Computed values

We ran MACE-MPA-0+D3(BJ) (machine-learned potential) on Sc3GaO6 (R3, rhombohedral) and found that its volume per atom is 11.3 Å³ per atom.

When LaGaAlSb3 (P3m1, trigonal) is calculated with GGA-PBEsol (remark: doubtful: the gap is so narrow that the bands may be inverted), the orientationally averaged effective hole mass (harmonic average) is 0.170 m_e.

We ran GGA-PBEsol on alpha-PbF2 (Pnma, orthorhombic) and found that its orientationally averaged effective hole mass (harmonic average) is 1.735 m_e.

When YSc2N3 (C2/m, monoclinic) (C2/m-type order, 50% pairs of dissimilar atoms) is calculated with HSE, the calculated band gap is 0.98 eV.

We ran SevenNet-l3i5 (machine-learned potential) on FeCoNi (Pmm2, orthorhombic) and found that its enthalpy of formation is -0.03 eV per atom.

When RuTe2 (Pa-3) is calculated with AM05, the volume per atom is 22.0 Å³ per atom. Experimentally, it has a volume of 21.75 Å³/atom (diffraction).

We ran GGA-PBEsol on cubic perovskite YAlO3 (Pm-3m, cubic) and found that its orientationally averaged effective hole mass (harmonic average) is 0.741 m_e.

When a sheet of Sb2S3 is calculated with HSE06@PBE, the ionisation energy is 6.22 eV.

When Cd3SeTe2 (I-4m2, tetragonal) (under biaxial strain of -0.8% in the (001) plane) is calculated with GGA-PBEsol, the calculated band gap is 0.46 eV.

We ran GGA-PBE on a sheet of W2Se3Te (ε_biax = +3.2% in plane) and found that its avg. NN distance rNN is 2.597 Å, its out-of-plane distance between the outermost atoms is 3.487 Å, its shortest center-to-vertex distance in the W coordination polyhedron is 2.560 Å and its maximum first-shell W–neighbour separation r_max is 2.747 Å.

We ran GGA-PBE on Cs4ClBr3 (Cmmm, orthorhombic) and found that its enthalpy of formation is -1.88 eV per atom.

We ran MS2 on cubic Si3N4 and found that its volume per atom is 8.2 Å³ per atom. Measurements on Si3N4 (P63/m) find a volume of 10.42 Å³/atom (diffraction).

When WTiS4 (Imma, orthorhombic) (at 10 GPa) is calculated with r²SCAN (remark: doubtful: the average over energy may be far from the value at the Fermi level itself, and can even change the other way), the DOS near EF (about ±0.4 eV) is 0.431 states/eV per atom.

We ran HSE06@PBE on sapphire (Al2O3) and found that its calculated band gap is 7.69 eV. Experimentally, it has a band gap of 8.7 eV (α, single crystal).

We ran GGA-PBEsol on ZrSi2O6 (C2, monoclinic) and found that its D_calc is 2.881 g/cc, its avg. NN distance rNN is 1.668 Å, its cell length a is 9.906 Å, its b lattice parameter is 4.895 Å, its lattice parameter c is 5.791 Å and its β (conventional cell) is 92.37 degrees.

We ran r²SCAN on Mg2CuZnO4 (P4/mmm, tetragonal) and found that its volume per atom is 9.4 Å³ per atom.